DFT results

PBE+U gives Ba2Ca2MnF10 (barium calcium manganese fluoride) [C2/m, monoclinic] a lattice constant a of 19.72 Å, a lattice constant b of 6.681 Å, a lattice constant c of 7.964 Å and a β of the conventional cell of 110.5 °.
PBE+U predicts that Co3As4O14 [P-1] has a largest spin moment on one atom of 3.090 μB.
PW91 gives Mg2Pb [Fm-3m] (+3% uniaxial strain along [001]) a density of states within about 0.2 eV of the Fermi level of 0.109 states/eV per atom, an energy relative to the unstrained cell of 3.484 meV/atom and a uniaxial stress, positive in tension of 1.187 GPa.
PBEsol predicts that GaB3As2Sb2 [P3m1] has a density of 5.734 g/cm³, a mean distance to the nearest neighbour of 2.178 Å, a lattice constant a of 3.672 Å, a lattice constant c of 12.29 Å and a mean distance from the B site to its 4 nearest neighbours of 2.221 Å.
LDA gives TiSSe [P-3m1, trigonal] (on the lattice of SnSSe) (remark: doubtful) a density of states within about 0.2 eV of the Fermi level of 0.252 states/eV per atom.
PBE+D4 gives BiTe3 (bismuth telluride) [R3m, rhombohedral] a volume of 32.3 Å³ per atom.
PET-OMat-S+D3(BJ) (machine-learned potential) predicts that Ge3Si3N8 [P-6, hexagonal] (-0.75% biaxial strain in the (0001) plane) has a volume of 11.3 Å³ per atom.
r2SCAN predicts that a 2D sheet of SnCdBi4Te8 (tin cadmium bismuth telluride) (remark: doubtful) has an electron affinity of 5.13 eV.
PBEsol gives SrMgSi (strontium magnesium silicide) [P4/nmm, tetragonal] a formation energy of -0.43 eV per atom.
PBEsol gives Co2PdNi intermetallic [R-3m, rhombohedral] (-3% biaxial strain in the (0001) plane) a strain normal to the (0001) plane of 2.052 %.
Experiment gives unstrained Ga2O3 (C2/m) a volume of 10.44 Å³/atom (273 K, diffraction). PET-OMAD-S (machine-learned potential) predicts that α-gallium(III) oxide (+2.4% uniaxial strain along [11-20]) has a volume of 9.8 Å³ per atom.
PBE gives a 2D sheet of indium monotelluride (InTe) (+1% uniaxial strain in its plane, at right angles to a shortest lattice vector) an electron affinity of 4.12 eV.
LDA gives PbPd3S4 [Pmmm] (on the lattice of PbPt3S4) a density of states within about 0.2 eV of the Fermi level of 0.420 states/eV per atom.
Experiment gives Sr (Fm-3m) a volume of 56.32 Å³/atom (diffraction). rev-vdW-DF2 gives strontium (Sr) [C2/m, monoclinic] a volume of 55.1 Å³ per atom.
PBE+D3(BJ) predicts that NbW3S3Se5 [Pm] has a formation energy of -0.76 eV per atom.
PBE predicts that MgZnSe2 (magnesium zinc selenide) [R-3m, rhombohedral] (+1% uniaxial strain along [0001]) has a lattice constant a of 3.842 Å, a lattice constant c of 19.03 Å, a density of 5.073 g/cm³, a mean distance to the nearest neighbour of 2.712 Å, a shortest distance from Se to its first shell of neighbours of 2.696 Å and a longest distance from Se to its first shell of neighbours of 2.757 Å.
Experimentally, unstrained Sc2O3 (cubic, Ia-3) has a band gap of 6.0 eV. BLYP gives Sc2O3 [P-3m1] (+1.2% uniaxial strain along [11-20]) a theoretical band gap of 3.49 eV.
PBE gives Hf2CN [C2/m, monoclinic] (C2/m order) a lattice constant a of 10.77 Å, a lattice constant b of 3.248 Å, a lattice constant c of 9.214 Å, a density of 13.11 g/cm³, a mean distance to the nearest neighbour of 2.263 Å and a β of the conventional cell of 115.4 °.
r2SCAN predicts that trizinc diantimonide (Zn3Sb2) [Pn-3m, cubic] has a volume of 24.8 Å³ per atom.
PBE predicts that SrSnO3 [P4/mbm] (-2.25% biaxial strain in the (001) plane, other dimensions held) has a mean electron effective mass of 0.28 electron masses.
Experiment gives CuI (F-43m) a highest zone-centre phonon of 133 cm⁻¹ (single crystal, 80 K, Raman). PBE gives wurtzite copper iodide (remark: without LO-TO splitting) a highest zone-center phonon frequency of 136 cm⁻¹.
optB86b-vdW predicts that RhCo [R-3m] (remark: doubtful: it includes the strain energy of another functional's geometry) has a formation energy of 0.09 eV per atom.
In experiments on ZrO2 (tetragonal, P42/nmc), the smallest direct gap is 5.87 eV (film, nanostructure, 5 nm layers in Al2O3 nanolaminate, Al2O3 absorption subtracted, optical transmission and reflection). HSE06@PBE gives zirconium dioxide (ZrO2) [P4_2/nmc, tetragonal] a theoretical smallest direct gap of 6.204 eV.
PET-OMat-S+D3(BJ) (machine-learned potential) gives MgZnSiGeO6 [R3, rhombohedral] (+3% biaxial strain in the (0001) plane) an energy relative to the unstrained cell of 24.13 meV/atom and a mean in-plane stress, positive in tension of 13.06 GPa.